MACE-MPA-0+D3(BJ) (machine-learned potential) predicts that Al2Ga6NP7 (space group Pm, #6) ((100) biaxial strain, ε = +0.8%) has an atomic volume of 19 Å³ per atom.
r²SCAN predicts that Sn2NiCu5 (space group Pmm2, #25) (+1.2% uniaxial deformation along [001]) has an atomic volume of 14 Å³ per atom.
PET-OMat-S (machine-learned potential) gives PtPd3Ni2Si3 (space group Amm2) (+2% uniaxial strain along [100]) an atomic volume of 14 Å³ per atom.
r2SCAN+D3(BJ) predicts that ordered PtS0.2Se1.2Te0.6 (space group P3m1, #156) has an atomic volume of 22 Å³ per atom.
SevenNet-l3i5 (machine-learned potential) predicts that ordered MgSe0.25Te0.75 (space group P3m1, #156) ((0001) biaxial strain, ε = +1%) has an atomic volume of 33 Å³ per atom.
PET-OMat-S+D3(BJ) (machine-learned potential) gives silicon(IV) selenide (space group P3_121, #152) an atomic volume of 25 Å³ per atom. In experiments on SiSe2 (Ibam), the volume is 28.28 Å³/atom (diffraction).
r2SCAN+SOC gives ThSbS (space group P4/nmm) an atomic volume of 25 Å³ per atom.
PBEsol gives Al7Ag4Co (space group P2/m, #10) (at a pressure of 4 GPa) an atomic volume of 16 Å³ per atom.
PET-MAD-S 1.6 (machine-learned potential) predicts that CsLuS2 (space group R-3m) has an atomic volume of 28 Å³ per atom.
rigid-ion Morse (force field) gives SnSiO4 (space group Cmmm) (-2% biaxial strain in the (001) plane) an atomic volume of 10 Å³ per atom.
MACE-MPA-0 (machine-learned potential) gives Al2BiLaO6 (space group P-3m1, #164) an atomic volume of 13 Å³ per atom.
PBE+D3(BJ) predicts that In3GaSe4 (space group P3m1) (-1% biaxial strain in the (0001) plane) has an atomic volume of 28 Å³ per atom.
LDA predicts that ordered ZnS0.5Se0.5 (space group P3m1, #156) ((0001) biaxial strain, ε = +1%) has an atomic volume of 21 Å³ per atom.
MACE-MPA-0 (machine-learned potential) predicts that Hf2ZrBa3O9 (space group Cmmm, #65) has an atomic volume of 15 Å³ per atom.
PET-MAD-S 1.6 (machine-learned potential) predicts that elemental sodium (space group Im-3m, #229) has an atomic volume of 38 Å³ per atom. In experiments on it, the volume is 37.71 Å³/atom (5 K, diffraction).
MEAM (force field) gives MnFeNi2 (space group P4mm) an atomic volume of 12 Å³ per atom.
PET-OMat-S (machine-learned potential) gives WV4TaC6 (space group P-6, #174) ((0001) biaxial strain, ε = -0.8%) an atomic volume of 10 Å³ per atom.
PBE predicts that Al4Sr (space group I4/mmm, #139) (+1.5% uniaxial deformation along [001]) has an atomic volume of 23 Å³ per atom.
PBE gives Ta2O5 (space group Cmmm) an atomic volume of 14 Å³ per atom. As measured, Ta2O5 (Pmmm) has a volume of 12.73 Å³/atom (diffraction).
LAK gives VTi2Hf2N5 (space group R-3m, #166) (-4.5% uniaxial deformation along [11-20]) an atomic volume of 10 Å³ per atom.
r²SCAN predicts that BiLiTeO6 (space group Imma, #74) has an atomic volume of 15 Å³ per atom.
vdW-DF-cx predicts that rock salt sodium fluoride (space group Fm-3m, #225) (+2% uniaxial deformation along [110]) has an atomic volume of 13 Å³ per atom. When unstrained NaF (Fm-3m) is measured, the volume is 12.49 Å³/atom (341 K, diffraction).
GFN1-xTB (tight binding) gives CuPt-ordered In0.5Al0.5P (space group R3m, #160) an atomic volume of 24 Å³ per atom.
rigid-ion Morse (force field) gives h-magnesia (space group P6_3/mmc, #194) (+0.75% uniaxial deformation along [0001]) an atomic volume of 11 Å³ per atom. Experiment gives unstrained MgO (Fm-3m) a volume of 9.34 Å³/atom (296 K, diffraction).